Calculated properties

[AM05] HfMn3Fe3SiGe5 in P2: density of states within about 0.4 eV of the Fermi level = 0.717 states/eV per atom, spin polarisation near the Fermi level = -24.68 %, largest spin moment on one atom = 1.740 μB
[r²SCAN+rVV10] W2Re2S4TeSe3 in Pm, at 0.5 GPa: density of states within about 0.4 eV of the Fermi level = 0.370 states/eV per atom
[DFT (LDA)] monoclinic SnGeSb₄Te₈ in C2/m, under biaxial strain of -1.6% in the (100) plane: density of states within about 0.4 eV of the Fermi level = 0.431 states/eV per atom
[DFT-PBEsol] trigonal Si₃C in P3m1, P = 1.5 GPa: density of states within about 0.4 eV of the Fermi level = 0.251 states/eV per atom
[DFT-r2SCAN] monoclinic NbTaO₄ in P2₁/c, P = 4 GPa: density of states within about 0.4 eV of the Fermi level = 0.691 states/eV per atom
[DFT-PBEsol] trigonal Sn₆C₅Ge in P3m1: density of states within about 0.4 eV of the Fermi level = 0.165 states/eV per atom
[DFT-r2SCAN] CsFe2Se3 in Cmcm (remark: not the ground state): density of states within about 0.4 eV of the Fermi level = 0.618 states/eV per atom, spin polarisation near the Fermi level = 11.75 %, largest spin moment on one atom = 3.060 μB; vs expt.: ordered moment 1.77 μB (for Fe, 3 K, neutron powder diffraction)
[DFT-PBEsol] tetragonal MnFeNi₂ in P4/mmm, under biaxial strain of -2% in the (001) plane: density of states within about 0.4 eV of the Fermi level = 1.002 states/eV per atom, largest spin moment on one atom = 2.620 μB, energy relative to the unstrained cell = 8.698 meV/atom, mean in-plane stress, positive in tension = -6.103 GPa
[DFT-r2SCAN] orthorhombic Ti₂GeSi₃ in C222, under uniaxial strain of +0.75% in the [001] direction (remark: doubtful: the average over energy may be far from the value at the Fermi level itself, and can even change the other way): density of states within about 0.4 eV of the Fermi level = 0.341 states/eV per atom
[DFT-PBEsol] Ba3HfSn2S9 in Cmmm (remark: doubtful): density of states within about 0.4 eV of the Fermi level = 0.217 states/eV per atom
[r²SCAN+rVV10] trigonal Bi₇AsTe₄ in P3m1, using the Bi₇AsSe₄ cell parameters: density of states within about 0.4 eV of the Fermi level = 0.379 states/eV per atom
[DFT-PBE] monoclinic Ge₂Sn₅C₅ in Cm: density of states within about 0.4 eV of the Fermi level = 0.248 states/eV per atom
[PW91] monoclinic W₃MoGe₂Si₆ in C2/m: density of states within about 0.4 eV of the Fermi level = 0.154 states/eV per atom
[DFT-PBE] monoclinic YScTi₂O₆ in P2₁/c: density of states within about 0.4 eV of the Fermi level = 0.368 states/eV per atom, spin polarisation near the Fermi level = 76.63 %, largest spin moment on one atom = 0.975 μB
[DFT (LDA)] trigonal Nb₂W₂S₅Se₃ in P3m1 (remark: doubtful): density of states within about 0.4 eV of the Fermi level = 0.377 states/eV per atom
[DFT-PBE] monoclinic TiVO₄ in Pc, under uniaxial strain of +1% in the [001] direction: density of states within about 0.4 eV of the Fermi level = 0.345 states/eV per atom, spin polarisation near the Fermi level = 89.98 %, largest spin moment on one atom = 0.751 μB, energy relative to the unstrained cell = 0.609 meV/atom, uniaxial stress, positive in tension = 1.990 GPa
[DFT-PBEsol] CaCdCo5Zn5 in P3m1: density of states within about 0.4 eV of the Fermi level = 0.912 states/eV per atom, spin polarisation near the Fermi level = -55.12 %, largest spin moment on one atom = 1.495 μB
[DFT-PBE] orthorhombic Sr₃TiRu₂O₉ in Cmmm, under uniaxial strain of +2.25% in the [100] direction: density of states within about 0.4 eV of the Fermi level = 0.362 states/eV per atom, spin polarisation near the Fermi level = -19.17 %, largest spin moment on one atom = 1.185 μB, energy relative to the unstrained cell = 4.157 meV/atom, uniaxial stress, positive in tension = 4.704 GPa
[DFT-PBE] Ti3Ta3C4N2 in P4mm, +3.6% shear strain between [110] and [001]: density of states within about 0.4 eV of the Fermi level = 0.359 states/eV per atom, energy relative to the unstrained cell = 7.276 meV/atom, shear stress = 6.051 GPa
[WC] orthorhombic TiV₂NbO₈ in Cmm2: density of states within about 0.4 eV of the Fermi level = 0.379 states/eV per atom, spin polarisation near the Fermi level = 88.81 %, largest spin moment on one atom = 1.092 μB
[DFT (LDA)] trigonal NbSi₃C₂Ge₂ in P3m1: density of states within about 0.4 eV of the Fermi level = 0.394 states/eV per atom
[DFT-PBE] rhombohedral NbSn₃S₈ in R3̄m (remark: doubtful): density of states within about 0.4 eV of the Fermi level = 0.303 states/eV per atom
[vdW-DF-C09] monoclinic ZrMo₃Te₈ in Pm: density of states within about 0.4 eV of the Fermi level = 0.530 states/eV per atom
[DFT-PBEsol] monoclinic Co₃Pd₂Si₁₀ in C2/m, using the Co₃Ni₂Si₁₀ cell parameters: density of states within about 0.4 eV of the Fermi level = 0.197 states/eV per atom